| Crystal | Symmetry | System | Method | Remark | Result | expt. |
|---|---|---|---|---|---|---|
| zinc-blende InP | F-43m | - | PBEsol | without LO-TO splitting | ω_max(Γ) 296 cm-1 | highest zone-centre phonon 302 cm⁻¹ (zinc blende, confocal micro-Raman) |
| NiFe | P-6m2 | - | PBEsol | - | cell length a 2.472 Å; lattice parameter c 4.060 Å; D_calc 8.853 g/cm3; avg. NN distance rNN 2.472 Å; shortest Fe–X distance (X in the first shell) 2.472 Å; longest Fe–neighbour distance in the first coordination sphere 2.481 Å | NiFe (tetrataenite, P4/mmm): density 8.28 g/cm³ |
| monoclinic RuPtNi₂Ge₄ | Pm, No. 6 | - | PBEsol | doubtful: it includes the strain energy of another functional's geometry | formation enthalpy -0.32 eV atom⁻¹ | - |
| orthorhombic FeGe₂ | Fmmm, No. 69 | - | PBEsol | - | cell length a 4.873 Å; lattice parameter b 8.215 Å; lattice parameter c 8.240 Å; D_calc 8.099 g/cm3; avg. NN distance rNN 2.486 Å | FeGe2 (tetragonal, I4/mcm): density 7.7 g/cm³ |
| rhombohedral BeGeAs₂ | R3m, No. 160 | - | PBEsol | - | formation enthalpy -0.11 eV atom⁻¹ | - |
| tetragonal Fe₂Co₃Ni₃ | P4̄m2, No. 115 | under biaxial strain of -2.4% in the (001) plane | r²SCAN+rVV10 | - | density of states within about 0.2 eV of the Fermi energy 0.673 states/eV per atom; near-EF spin polarization -58.80 %; maximum atom-resolved spin moment 2.934 μ_B | - |
| tetragonal CaZrO₂Se | P4/mmm, No. 123 | - | PBEsol | without LO-TO splitting | ω_max(Γ) 450 cm-1 | - |
| tetragonal InGa₃B₂P₆ | P4̄m2, No. 115 | - | PBEsol | - | D_calc 4.156 g/cm3; avg. NN distance rNN 2.211 Å; cell length a 3.627 Å; lattice parameter c 16.14 Å; average distance from the B site to its 4 nearest neighbors 2.096 Å | - |